Benchmark for C18H12N2S2 (C2)

Volume: calculated: MACE-MPA-0+D3(BJ) (machine-learned potential) 10.76 Å³/atom; r²SCAN+rVV10 10.71 Å³/atom; r²SCAN+D3(BJ) 10.7 Å³/atom; rVV10 10.71 Å³/atom | expt.: 11.02 Å³/atom (100 K, diffraction)